DFT results

CNbTi (P3m1)
functional: PET-OMAD-S (machine-learned potential)
remark: doubtful: the cell is unstable against strain in DFT
bulk modulus B_0: 163 GPa

CMoTi (P3m1)
functional: PET-OMat-S (machine-learned potential)
remark: doubtful: the cell is unstable against strain in DFT
bulk modulus B_0: 213 GPa

α-MgH2 (P42/mnm)
functional: GGA-PBEsol
bulk modulus B_0: 52 GPa
experiment: bulk modulus = 43 GPa (give or take 2, at room temperature)

CuAu-ordered GaInP2, (001) biaxial strain, ε = +1.5%
functional: GGA-PBEsol
bulk modulus B_0: 70 GPa

SY (Fm-3m), at the lattice parameters of YSe
functional: r2SCAN meta-GGA
bulk modulus B_0: 56 GPa
experiment: unstrained SY (Fm-3m): bulk modulus = 96.9 GPa (single crystal, sound velocity at 30 MHz)

OsAl2 (I4/mmm)
functional: GGA-PBEsol
bulk modulus B_0: 201 GPa

Ga3NiRu2 (P-3m1)
functional: GGA-PBEsol
bulk modulus B_0: 211 GPa

Sc3AlN4 (I4/mmm), -1% biaxial strain in the (001) plane
functional: GGA-PBEsol
bulk modulus B_0: 232 GPa